Calculated properties

- SrZnPF [P4/nmm, tetragonal]: DFT (r2SCAN) lattice thermal conductivity along a at 300 K by the Boltzmann equation in r2SCAN 6.75 W/(m K), lattice thermal conductivity along b at 300 K by the Boltzmann equation in r2SCAN 6.75 W/(m K), lattice thermal conductivity along c at 300 K by the Boltzmann equation in r2SCAN 4.46 W/(m K), free path beyond which half of the heat is carried at 300 K by the Boltzmann equation in r2SCAN 31.6 nm, mean lattice thermal conductivity with one isotope of each element at 300 K by the Boltzmann equation in r2SCAN 6.06 W/(m K), share of the heat-carrying phonons' scattering that is by four-phonon collisions at 300 K by the Boltzmann equation in r2SCAN 7.5 %
- Co2Si-type distrontium germanide: DFT (r2SCAN) lattice thermal conductivity along a at 300 K by the Boltzmann equation in r2SCAN 1.17 W/(m K), lattice thermal conductivity along b at 300 K by the Boltzmann equation in r2SCAN 1.23 W/(m K), lattice thermal conductivity along c at 300 K by the Boltzmann equation in r2SCAN 1.26 W/(m K), free path beyond which half of the heat is carried at 300 K by the Boltzmann equation in r2SCAN 10.5 nm, mean lattice thermal conductivity with one isotope of each element at 300 K by the Boltzmann equation in r2SCAN 1.23 W/(m K), share of the heat-carrying phonons' scattering that is by four-phonon collisions at 300 K by the Boltzmann equation in r2SCAN 9.0 %
- rock-salt CaO [Fm-3m]: r2SCAN+rVV10 lattice thermal conductivity along a at 300 K by the Boltzmann equation in r2SCAN 31.82 W/(m K), lattice thermal conductivity along b at 300 K by the Boltzmann equation in r2SCAN 31.82 W/(m K), lattice thermal conductivity along c at 300 K by the Boltzmann equation in r2SCAN 31.82 W/(m K), free path beyond which half of the heat is carried at 300 K by the Boltzmann equation in r2SCAN 34.9 nm, mean lattice thermal conductivity with one isotope of each element at 300 K by the Boltzmann equation in r2SCAN 33.37 W/(m K), share of the heat-carrying phonons' scattering that is by four-phonon collisions at 300 K by the Boltzmann equation in r2SCAN 9.8 % [experimental value: thermal conductivity = 14 W/(m K) (ceramic, pore-free), thermal conductivity = 30 W/(m K) (300 K)]
- AgCuCdSiSe4 [I-4, tetragonal]: DFT (r2SCAN) lattice thermal conductivity along a at 300 K by the Boltzmann equation in r2SCAN 1.24 W/(m K), lattice thermal conductivity along b at 300 K by the Boltzmann equation in r2SCAN 1.24 W/(m K), lattice thermal conductivity along c at 300 K by the Boltzmann equation in r2SCAN 1.01 W/(m K), free path beyond which half of the heat is carried at 300 K by the Boltzmann equation in r2SCAN 45.9 nm, mean lattice thermal conductivity with one isotope of each element at 300 K by the Boltzmann equation in r2SCAN 1.17 W/(m K), share of the heat-carrying phonons' scattering that is by four-phonon collisions at 300 K by the Boltzmann equation in r2SCAN 23.3 %
- wurtzite magnesium selenide [P63mc, hexagonal]: r2SCAN+rVV10 lattice thermal conductivity along a at 300 K by the Boltzmann equation in r2SCAN 21.99 W/(m K), lattice thermal conductivity along b at 300 K by the Boltzmann equation in r2SCAN 21.99 W/(m K), lattice thermal conductivity along c at 300 K by the Boltzmann equation in r2SCAN 25.99 W/(m K), free path beyond which half of the heat is carried at 300 K by the Boltzmann equation in r2SCAN 80.0 nm, mean lattice thermal conductivity with one isotope of each element at 300 K by the Boltzmann equation in r2SCAN 25.52 W/(m K), share of the heat-carrying phonons' scattering that is by four-phonon collisions at 300 K by the Boltzmann equation in r2SCAN 19.0 %
- Ba4GeAs4 [P-43n, cubic]: r2SCAN+rVV10 lattice thermal conductivity along a at 300 K by the Boltzmann equation in r2SCAN 1.38 W/(m K), lattice thermal conductivity along b at 300 K by the Boltzmann equation in r2SCAN 1.38 W/(m K), lattice thermal conductivity along c at 300 K by the Boltzmann equation in r2SCAN 1.38 W/(m K), free path beyond which half of the heat is carried at 300 K by the Boltzmann equation in r2SCAN 70.5 nm, mean lattice thermal conductivity with one isotope of each element at 300 K by the Boltzmann equation in r2SCAN 1.38 W/(m K), share of the heat-carrying phonons' scattering that is by four-phonon collisions at 300 K by the Boltzmann equation in r2SCAN 2.8 %
- Mo2TeSe3 [P3m1, trigonal]: r2SCAN+rVV10 lattice thermal conductivity along a at 300 K by the Boltzmann equation in r2SCAN 38.33 W/(m K), lattice thermal conductivity along b at 300 K by the Boltzmann equation in r2SCAN 38.33 W/(m K), lattice thermal conductivity along c at 300 K by the Boltzmann equation in r2SCAN 1.75 W/(m K), free path beyond which half of the heat is carried at 300 K by the Boltzmann equation in r2SCAN 110.1 nm, mean lattice thermal conductivity with one isotope of each element at 300 K by the Boltzmann equation in r2SCAN 28.23 W/(m K), share of the heat-carrying phonons' scattering that is by four-phonon collisions at 300 K by the Boltzmann equation in r2SCAN 2.8 %
- Ba3CeS7 [Imm2, orthorhombic]: r2SCAN+rVV10 lattice thermal conductivity along a at 300 K by the Boltzmann equation in r2SCAN 2.67 W/(m K), lattice thermal conductivity along b at 300 K by the Boltzmann equation in r2SCAN 2.45 W/(m K), lattice thermal conductivity along c at 300 K by the Boltzmann equation in r2SCAN 1.87 W/(m K), free path beyond which half of the heat is carried at 300 K by the Boltzmann equation in r2SCAN 36.5 nm, mean lattice thermal conductivity with one isotope of each element at 300 K by the Boltzmann equation in r2SCAN 2.34 W/(m K), share of the heat-carrying phonons' scattering that is by four-phonon collisions at 300 K by the Boltzmann equation in r2SCAN 6.3 %
- CuInSiSe4 [I-4, tetragonal]: r2SCAN+rVV10 lattice thermal conductivity along a at 300 K by the Boltzmann equation in r2SCAN 4.43 W/(m K), lattice thermal conductivity along b at 300 K by the Boltzmann equation in r2SCAN 4.43 W/(m K), lattice thermal conductivity along c at 300 K by the Boltzmann equation in r2SCAN 6.23 W/(m K), free path beyond which half of the heat is carried at 300 K by the Boltzmann equation in r2SCAN 100.8 nm, mean lattice thermal conductivity with one isotope of each element at 300 K by the Boltzmann equation in r2SCAN 5.08 W/(m K), share of the heat-carrying phonons' scattering that is by four-phonon collisions at 300 K by the Boltzmann equation in r2SCAN 13.0 %
- ZnMoN2 [P63/mmc, hexagonal]: DFT (r2SCAN) lattice thermal conductivity along a at 300 K by the Boltzmann equation in r2SCAN 18.31 W/(m K), lattice thermal conductivity along b at 300 K by the Boltzmann equation in r2SCAN 18.31 W/(m K), lattice thermal conductivity along c at 300 K by the Boltzmann equation in r2SCAN 5.99 W/(m K), free path beyond which half of the heat is carried at 300 K by the Boltzmann equation in r2SCAN 13.6 nm, mean lattice thermal conductivity with one isotope of each element at 300 K by the Boltzmann equation in r2SCAN 15.53 W/(m K), share of the heat-carrying phonons' scattering that is by four-phonon collisions at 300 K by the Boltzmann equation in r2SCAN 16.4 %
- TaI2Cl2 [Immm, orthorhombic]: r2SCAN+rVV10 lattice thermal conductivity along a at 300 K by the Boltzmann equation in r2SCAN 5.39 W/(m K), lattice thermal conductivity along b at 300 K by the Boltzmann equation in r2SCAN 0.86 W/(m K), lattice thermal conductivity along c at 300 K by the Boltzmann equation in r2SCAN 0.84 W/(m K), free path beyond which half of the heat is carried at 300 K by the Boltzmann equation in r2SCAN 24.8 nm, mean lattice thermal conductivity with one isotope of each element at 300 K by the Boltzmann equation in r2SCAN 2.40 W/(m K), share of the heat-carrying phonons' scattering that is by four-phonon collisions at 300 K by the Boltzmann equation in r2SCAN 15.3 %
- In2GeS [I-42d, tetragonal]: DFT (r2SCAN) lattice thermal conductivity along a at 300 K by the Boltzmann equation in r2SCAN 8.15 W/(m K), lattice thermal conductivity along b at 300 K by the Boltzmann equation in r2SCAN 8.15 W/(m K), lattice thermal conductivity along c at 300 K by the Boltzmann equation in r2SCAN 7.85 W/(m K), free path beyond which half of the heat is carried at 300 K by the Boltzmann equation in r2SCAN 120.6 nm, mean lattice thermal conductivity with one isotope of each element at 300 K by the Boltzmann equation in r2SCAN 8.15 W/(m K), share of the heat-carrying phonons' scattering that is by four-phonon collisions at 300 K by the Boltzmann equation in r2SCAN 19.7 %
- TiSn9O20 [C2/m, monoclinic]: DFT (r2SCAN) lattice thermal conductivity along a at 300 K by the Boltzmann equation in r2SCAN 26.13 W/(m K), lattice thermal conductivity along b at 300 K by the Boltzmann equation in r2SCAN 23.40 W/(m K), lattice thermal conductivity along c at 300 K by the Boltzmann equation in r2SCAN 21.70 W/(m K), free path beyond which half of the heat is carried at 300 K by the Boltzmann equation in r2SCAN 73.7 nm, mean lattice thermal conductivity with one isotope of each element at 300 K by the Boltzmann equation in r2SCAN 24.54 W/(m K), share of the heat-carrying phonons' scattering that is by four-phonon collisions at 300 K by the Boltzmann equation in r2SCAN 3.6 %
- pseudobrookite magnesium dititanate: DFT (r2SCAN) lattice thermal conductivity along a at 300 K by the Boltzmann equation in r2SCAN 10.82 W/(m K), lattice thermal conductivity along b at 300 K by the Boltzmann equation in r2SCAN 9.22 W/(m K), lattice thermal conductivity along c at 300 K by the Boltzmann equation in r2SCAN 9.61 W/(m K), free path beyond which half of the heat is carried at 300 K by the Boltzmann equation in r2SCAN 67.7 nm, mean lattice thermal conductivity with one isotope of each element at 300 K by the Boltzmann equation in r2SCAN 9.92 W/(m K), share of the heat-carrying phonons' scattering that is by four-phonon collisions at 300 K by the Boltzmann equation in r2SCAN 7.6 %
- AuScO2 [P63/mmc, hexagonal]: DFT (r2SCAN) lattice thermal conductivity along a at 300 K by the Boltzmann equation in r2SCAN 15.30 W/(m K), lattice thermal conductivity along b at 300 K by the Boltzmann equation in r2SCAN 15.30 W/(m K), lattice thermal conductivity along c at 300 K by the Boltzmann equation in r2SCAN 24.95 W/(m K), free path beyond which half of the heat is carried at 300 K by the Boltzmann equation in r2SCAN 57.2 nm, mean lattice thermal conductivity with one isotope of each element at 300 K by the Boltzmann equation in r2SCAN 18.53 W/(m K), share of the heat-carrying phonons' scattering that is by four-phonon collisions at 300 K by the Boltzmann equation in r2SCAN 11.4 %
- K2NiF4-type barium orthostannate: DFT (r2SCAN) lattice thermal conductivity along a at 300 K by the Boltzmann equation in r2SCAN 6.66 W/(m K), lattice thermal conductivity along b at 300 K by the Boltzmann equation in r2SCAN 6.66 W/(m K), lattice thermal conductivity along c at 300 K by the Boltzmann equation in r2SCAN 5.01 W/(m K), free path beyond which half of the heat is carried at 300 K by the Boltzmann equation in r2SCAN 44.7 nm, mean lattice thermal conductivity with one isotope of each element at 300 K by the Boltzmann equation in r2SCAN 6.14 W/(m K), share of the heat-carrying phonons' scattering that is by four-phonon collisions at 300 K by the Boltzmann equation in r2SCAN 8.4 %
- CaIn2N2 [R-3m, rhombohedral]: DFT (r2SCAN) lattice thermal conductivity along a at 300 K by the Boltzmann equation in r2SCAN 18.22 W/(m K), lattice thermal conductivity along b at 300 K by the Boltzmann equation in r2SCAN 18.22 W/(m K), lattice thermal conductivity along c at 300 K by the Boltzmann equation in r2SCAN 14.37 W/(m K), free path beyond which half of the heat is carried at 300 K by the Boltzmann equation in r2SCAN 62.4 nm, mean lattice thermal conductivity with one isotope of each element at 300 K by the Boltzmann equation in r2SCAN 17.05 W/(m K), share of the heat-carrying phonons' scattering that is by four-phonon collisions at 300 K by the Boltzmann equation in r2SCAN 3.9 %
- chalcopyrite magnesium silicon arsenide [I-42d, tetragonal]: r2SCAN+rVV10 lattice thermal conductivity along a at 300 K by the Boltzmann equation in r2SCAN 19.71 W/(m K), lattice thermal conductivity along b at 300 K by the Boltzmann equation in r2SCAN 19.71 W/(m K), lattice thermal conductivity along c at 300 K by the Boltzmann equation in r2SCAN 19.88 W/(m K), free path beyond which half of the heat is carried at 300 K by the Boltzmann equation in r2SCAN 217.4 nm, mean lattice thermal conductivity with one isotope of each element at 300 K by the Boltzmann equation in r2SCAN 19.99 W/(m K), share of the heat-carrying phonons' scattering that is by four-phonon collisions at 300 K by the Boltzmann equation in r2SCAN 11.0 %
- LiAgAl2Se4 [I-4, tetragonal]: DFT (r2SCAN) lattice thermal conductivity along a at 300 K by the Boltzmann equation in r2SCAN 2.48 W/(m K), lattice thermal conductivity along b at 300 K by the Boltzmann equation in r2SCAN 2.48 W/(m K), lattice thermal conductivity along c at 300 K by the Boltzmann equation in r2SCAN 2.27 W/(m K), free path beyond which half of the heat is carried at 300 K by the Boltzmann equation in r2SCAN 73.4 nm, mean lattice thermal conductivity with one isotope of each element at 300 K by the Boltzmann equation in r2SCAN 2.43 W/(m K), share of the heat-carrying phonons' scattering that is by four-phonon collisions at 300 K by the Boltzmann equation in r2SCAN 23.5 %
- spinel Lu2CdSe4: r2SCAN+rVV10 lattice thermal conductivity along a at 300 K by the Boltzmann equation in r2SCAN 3.86 W/(m K), lattice thermal conductivity along b at 300 K by the Boltzmann equation in r2SCAN 3.86 W/(m K), lattice thermal conductivity along c at 300 K by the Boltzmann equation in r2SCAN 3.86 W/(m K), free path beyond which half of the heat is carried at 300 K by the Boltzmann equation in r2SCAN 121.1 nm, mean lattice thermal conductivity with one isotope of each element at 300 K by the Boltzmann equation in r2SCAN 3.89 W/(m K), share of the heat-carrying phonons' scattering that is by four-phonon collisions at 300 K by the Boltzmann equation in r2SCAN 12.1 %
- alpha-cristobalite SiO2 [P41212]: DFT (r2SCAN) lattice thermal conductivity along a at 300 K by the Boltzmann equation in r2SCAN 4.72 W/(m K), lattice thermal conductivity along b at 300 K by the Boltzmann equation in r2SCAN 4.72 W/(m K), lattice thermal conductivity along c at 300 K by the Boltzmann equation in r2SCAN 4.50 W/(m K), free path beyond which half of the heat is carried at 300 K by the Boltzmann equation in r2SCAN 3.0 nm, mean lattice thermal conductivity with one isotope of each element at 300 K by the Boltzmann equation in r2SCAN 4.67 W/(m K), share of the heat-carrying phonons' scattering that is by four-phonon collisions at 300 K by the Boltzmann equation in r2SCAN 34.3 % [experimental value: thermal conductivity = 6.15 W/(m K) (low cristobalite, 298 K), thermal conductivity = 6 W/(m K) (α-cristobalite, 298 K, approximate value)]
- In2SbP [R3m, rhombohedral]: DFT (r2SCAN) (remark: without scattering by electrons; metallic, and in good metals electrons carry most of the heat; the lattice part leaves out scattering by electrons, so may be too high) lattice thermal conductivity along a at 300 K by the Boltzmann equation in r2SCAN 13.95 W/(m K), lattice thermal conductivity along b at 300 K by the Boltzmann equation in r2SCAN 13.95 W/(m K), lattice thermal conductivity along c at 300 K by the Boltzmann equation in r2SCAN 11.26 W/(m K), mean lattice thermal conductivity with one isotope of each element at 300 K by the Boltzmann equation in r2SCAN 13.12 W/(m K), lattice thermal conductivity in its best direction at 300 K by the Boltzmann equation in r2SCAN 13.95 W/(m K)
- Er2Te4O11 [C2/c, monoclinic]: DFT (r2SCAN) lattice thermal conductivity along a at 300 K by the Boltzmann equation in r2SCAN 3.15 W/(m K), lattice thermal conductivity along b at 300 K by the Boltzmann equation in r2SCAN 2.72 W/(m K), lattice thermal conductivity along c at 300 K by the Boltzmann equation in r2SCAN 2.35 W/(m K), free path beyond which half of the heat is carried at 300 K by the Boltzmann equation in r2SCAN 33.3 nm, mean lattice thermal conductivity with one isotope of each element at 300 K by the Boltzmann equation in r2SCAN 2.57 W/(m K), share of the heat-carrying phonons' scattering that is by four-phonon collisions at 300 K by the Boltzmann equation in r2SCAN 7.6 %
- Cu2InGaTe4 [I-4, tetragonal]: DFT (r2SCAN) lattice thermal conductivity along a at 300 K by the Boltzmann equation in r2SCAN 7.97 W/(m K), lattice thermal conductivity along b at 300 K by the Boltzmann equation in r2SCAN 7.97 W/(m K), lattice thermal conductivity along c at 300 K by the Boltzmann equation in r2SCAN 7.68 W/(m K), free path beyond which half of the heat is carried at 300 K by the Boltzmann equation in r2SCAN 144.2 nm, mean lattice thermal conductivity with one isotope of each element at 300 K by the Boltzmann equation in r2SCAN 7.98 W/(m K), share of the heat-carrying phonons' scattering that is by four-phonon collisions at 300 K by the Boltzmann equation in r2SCAN 14.5 %
- fluorite CdF2 [Fm-3m]: DFT (r2SCAN) lattice thermal conductivity along a at 300 K by the Boltzmann equation in r2SCAN 4.46 W/(m K), lattice thermal conductivity along b at 300 K by the Boltzmann equation in r2SCAN 4.46 W/(m K), lattice thermal conductivity along c at 300 K by the Boltzmann equation in r2SCAN 4.46 W/(m K), free path beyond which half of the heat is carried at 300 K by the Boltzmann equation in r2SCAN 3.4 nm, mean lattice thermal conductivity with one isotope of each element at 300 K by the Boltzmann equation in r2SCAN 4.47 W/(m K), share of the heat-carrying phonons' scattering that is by four-phonon collisions at 300 K by the Boltzmann equation in r2SCAN 9.0 % [experimental value: thermal conductivity = 4.4 W/(m K) (300 K, steady-state longitudinal heat flow), thermal conductivity = 4.3 W/(m K) (300 K)]
- TiGeTe4 [Cmc21, orthorhombic]: r2SCAN+rVV10 lattice thermal conductivity along a at 300 K by the Boltzmann equation in r2SCAN 6.25 W/(m K), lattice thermal conductivity along b at 300 K by the Boltzmann equation in r2SCAN 0.89 W/(m K), lattice thermal conductivity along c at 300 K by the Boltzmann equation in r2SCAN 2.20 W/(m K), free path beyond which half of the heat is carried at 300 K by the Boltzmann equation in r2SCAN 33.7 nm, mean lattice thermal conductivity with one isotope of each element at 300 K by the Boltzmann equation in r2SCAN 3.18 W/(m K), share of the heat-carrying phonons' scattering that is by four-phonon collisions at 300 K by the Boltzmann equation in r2SCAN 8.0 %
- PtTh3Te2 [C2/m]: r2SCAN+rVV10 (remark: without scattering by electrons; metallic, and in good metals electrons carry most of the heat; the lattice part leaves out scattering by electrons, so may be too high) lattice thermal conductivity along a at 300 K by the Boltzmann equation in r2SCAN 5.07 W/(m K), lattice thermal conductivity along b at 300 K by the Boltzmann equation in r2SCAN 4.07 W/(m K), lattice thermal conductivity along c at 300 K by the Boltzmann equation in r2SCAN 4.00 W/(m K), mean lattice thermal conductivity with one isotope of each element at 300 K by the Boltzmann equation in r2SCAN 4.33 W/(m K), lattice thermal conductivity in its best direction at 300 K by the Boltzmann equation in r2SCAN 5.10 W/(m K)
- lanthanum beryllate (La2Be2O5) [C2/c, monoclinic]: DFT (r2SCAN) lattice thermal conductivity along a at 300 K by the Boltzmann equation in r2SCAN 3.02 W/(m K), lattice thermal conductivity along b at 300 K by the Boltzmann equation in r2SCAN 2.61 W/(m K), lattice thermal conductivity along c at 300 K by the Boltzmann equation in r2SCAN 2.88 W/(m K), free path beyond which half of the heat is carried at 300 K by the Boltzmann equation in r2SCAN 3.1 nm, mean lattice thermal conductivity with one isotope of each element at 300 K by the Boltzmann equation in r2SCAN 2.84 W/(m K), share of the heat-carrying phonons' scattering that is by four-phonon collisions at 300 K by the Boltzmann equation in r2SCAN 19.4 % [experimental value: thermal conductivity = 5 W/(m K) (laser rod material)]
- NiGeF6 [R-3, rhombohedral]: DFT (r2SCAN) (remark: without scattering by spins) lattice thermal conductivity along a at 300 K by the Boltzmann equation in r2SCAN 8.17 W/(m K), lattice thermal conductivity along b at 300 K by the Boltzmann equation in r2SCAN 8.17 W/(m K), lattice thermal conductivity along c at 300 K by the Boltzmann equation in r2SCAN 11.16 W/(m K), mean lattice thermal conductivity with one isotope of each element at 300 K by the Boltzmann equation in r2SCAN 9.22 W/(m K), lattice thermal conductivity in its best direction at 300 K by the Boltzmann equation in r2SCAN 11.16 W/(m K)
- BaIn2F8 [C2/m, monoclinic]: DFT (r2SCAN) lattice thermal conductivity along a at 300 K by the Boltzmann equation in r2SCAN 3.06 W/(m K), lattice thermal conductivity along b at 300 K by the Boltzmann equation in r2SCAN 2.36 W/(m K), lattice thermal conductivity along c at 300 K by the Boltzmann equation in r2SCAN 3.47 W/(m K), free path beyond which half of the heat is carried at 300 K by the Boltzmann equation in r2SCAN 11.1 nm, mean lattice thermal conductivity with one isotope of each element at 300 K by the Boltzmann equation in r2SCAN 2.94 W/(m K), share of the heat-carrying phonons' scattering that is by four-phonon collisions at 300 K by the Boltzmann equation in r2SCAN 6.8 %
- BaCaMgAs2 [Cmc21, orthorhombic]: r2SCAN+rVV10 lattice thermal conductivity along a at 300 K by the Boltzmann equation in r2SCAN 2.92 W/(m K), lattice thermal conductivity along b at 300 K by the Boltzmann equation in r2SCAN 1.86 W/(m K), lattice thermal conductivity along c at 300 K by the Boltzmann equation in r2SCAN 2.07 W/(m K), free path beyond which half of the heat is carried at 300 K by the Boltzmann equation in r2SCAN 28.2 nm, mean lattice thermal conductivity with one isotope of each element at 300 K by the Boltzmann equation in r2SCAN 2.31 W/(m K), share of the heat-carrying phonons' scattering that is by four-phonon collisions at 300 K by the Boltzmann equation in r2SCAN 6.9 %
- Zn4Se3S [R3m]: r2SCAN+rVV10 lattice thermal conductivity along a at 300 K by the Boltzmann equation in r2SCAN 16.94 W/(m K), lattice thermal conductivity along b at 300 K by the Boltzmann equation in r2SCAN 16.94 W/(m K), lattice thermal conductivity along c at 300 K by the Boltzmann equation in r2SCAN 15.27 W/(m K), free path beyond which half of the heat is carried at 300 K by the Boltzmann equation in r2SCAN 240.1 nm, mean lattice thermal conductivity with one isotope of each element at 300 K by the Boltzmann equation in r2SCAN 17.07 W/(m K), share of the heat-carrying phonons' scattering that is by four-phonon collisions at 300 K by the Boltzmann equation in r2SCAN 16.0 %